Calculated properties

| crystal | space group | case | functional | cell volume per atom [Å³/atom] | lab value |
|---|---|---|---|---|---|
| Cd2SSe | P-4m2 | - | PBE | 27.9 | - |
| SnO | Pmn21 | - | r2SCAN+rVV10 | 19.0 | SnO (P4/nmm): volume 17.48 Å³/atom (diffraction) |
| NbCoB | #189 | - | PBE | 11.0 | - |
| Nb3WO8 | #71 | - | PET-OMat-S (machine-learned potential) | 12.4 | - |
| Li7TaO6 | R3 | - | PBEsol | 9.2 | - |
| MnFe2Ni9 | #123 | under biaxial strain of +0.75% in the (001) plane | PBEsol | 10.8 | - |
| Hg3SeTe2 | P-3m1 | - | SevenNet-l3i5 (machine-learned potential) | 27.6 | - |
| Au4GeSiSb4 | #38 | - | PBEsol | 23.0 | - |
| Tl2Ga2SeTe3 | #42 | under 4.5 GPa pressure | MACE-MPA-0 (machine-learned potential) | 27.5 | - |
| Sc3InN4 | Pmmm | - | PBEsol | 11.6 | - |
| RbBaInP2 | P-4m2 | - | LDA | 37.3 | - |
| K2NaCl3 | #164 | P-3m1 configuration, 33% heteroatomic pairs | SevenNet-l3i5 (machine-learned potential) | 29.1 | - |
| Sc2ZrHfO7 | Cmc21 | - | PBE | 13.3 | - |
| Zn5Se2Te3 | #160 | - | PET-OMat-S (machine-learned potential) | 27.2 | - |
| HfZr3O8 | #115 | under biaxial strain of +0.75% in the (100) plane | PBE | 11.6 | - |
| Al2O3 | #148 | - | rigid-ion Morse (force field) | 8.6 | Al2O3 (R-3c): volume 8.47 Å³/atom (diffraction) |
| rock-salt ZrN | #225 | - | LDA | 11.5 | volume 11.99 Å³/atom (diffraction) |
| Cd3ZnS3Se | #160 | under biaxial strain of +2.4% in the (10-10) plane | Stillinger-Weber (force field) | 25.0 | - |
| Ni2GeSi | #26 | - | PBE | 13.0 | - |
| GeBi4Te7 | P-3m1 | at 6 GPa | LDA | 28.6 | - |
| cubic BaZrO3 | #221 | - | AM05 | 14.7 | volume 14.73 Å³/atom (diffraction) |
| body-centered cubic Li | - | initial space group I-43d | PBEsol | 20.1 | volume 21.61 Å³/atom (293 K, diffraction) |
| sphalerite (ZnS) | - | - | LDA | 19.0 | volume 19.84 Å³/atom (diffraction) |
| Sn2GeSiO8 | #35 | -3% strain applied along the [001] axis | PBE+D3(BJ) | 10.5 | - |
| Al2SiO5 | Pnnm | - | MACE-MPA-0+D3(BJ) (machine-learned potential) | 10.9 | volume 10.71 Å³/atom (295 K, diffraction) |
| Ti2Si3C3Sn2 | #160 | - | PET-OMat-S (machine-learned potential) | 15.7 | - |
| Ge5Si3 | #156 | - | Tersoff (force field) | 21.6 | - |
| α-Sn | - | - | GFN1-xTB (tight binding) | 34.4 | volume 34.19 Å³/atom (diffraction) |
| ZrPtSe4 | #10 | - | rev-vdW-DF2 | 23.1 | - |
| SnZnS2 | #160 | under biaxial strain of +2.4% in the (0001) plane | LDA | 23.6 | - |
| Mg2SSe | #115 | +1.6% strain applied along the [001] axis | PBEsol | 24.3 | - |
| TiTaSi4 | F222 | +1.5% uniaxial strain along [100] | PBEsol | 14.2 | - |